| formula | symmetry | system | lab value | method | remark | result |
|---|---|---|---|---|---|---|
| AgCuSn | Amm2 | - | - | r2SCAN+SOC | - | formation energy 0.2 eV per atom |
| ZnGa2S4 | C2/m | - | - | BEEF-vdW | - | volume 22 Å³ per atom |
| Pb2Sn2Se3Te | Cm | - | - | LDA | - | highest zone-centre vibration of the computed cell 138.4 cm⁻¹ |
| TiN | - | biaxially strained by +0.5% in the (001) plane | unstrained TiN (Fm-3m): volume 9.51 Å³/atom (diffraction) | PET-MAD-S 1.6 (machine-learned potential) | - | volume 10 Å³ per atom |
| Li2AgPSe2S2 | Fmm2 | - | - | r²SCAN | doubtful | mean electron effective mass 0.56 electron masses |
| InGa2AlP4 | P-42m | - | - | GLLB-SC | - | theoretical band gap 2.4 eV |
| CoGe2 | C2/m | - | CoGe2 (phase not stated): band gap 0 eV (metallic, no gap) | PBEsol | - | theoretical band gap 0.0 eV |
| Mg3CdO4 | P-6m2 | - | - | PBEsol | - | lowest optical phonon at the zone centre (negative if imaginary) 110.3 cm⁻¹; mean electronic relative permittivity 3.657; long-wavelength refractive index (mean over directions) 1.912 |
| V2In | I4/mmm | biaxially strained by -3% in the (001) plane | - | PET-MAD-S 1.6 (machine-learned potential) | without LO-TO splitting | highest zone-center phonon frequency 356 cm⁻¹ |
| trigonal BaSi2 | - | under 0.5 GPa | BaSi2 (P-3m1) at ambient pressure: volume 25.20 Å³/atom (diffraction) | PBEsol | - | volume 24 Å³ per atom |
| KCuF2 | R-3m | - | - | SevenNet-l3i5 (machine-learned potential) | - | volume 21 Å³ per atom |
| RuPtP | F-43m | - | - | r²SCAN | - | theoretical band gap 0.0 eV |
| L11 PtPd | - | - | - | AM05 | - | density of states within about 0.2 eV of the Fermi level 1.881 states/eV per atom; mean Fermi velocity 3.535 10⁵ m/s |
| Sr2PtO4 | Cmmm | - | - | DD-r2SCANH | - | theoretical smallest direct gap 3.753 eV |
| BaAg2PtSi | I4mm | - | - | PBEsol | - | density of states within about 0.2 eV of the Fermi level 0.516 states/eV per atom; Drude plasma energy (mean over directions) 4.396 eV; Drude plasma energy (in the basal plane) 4.369 eV; Drude plasma energy (along c) 4.447 eV; resistivity times mean free path, ρλ (mean over directions) 14.66 10⁻¹⁶ Ω m²; resistivity times mean free path, ρλ (in the basal plane) 14.57 10⁻¹⁶ Ω m² |
| Zn3V2O8 | P-1 | - | - | HSE06 | - | lowest optical phonon at the zone centre (negative if imaginary) 73.31 cm⁻¹ |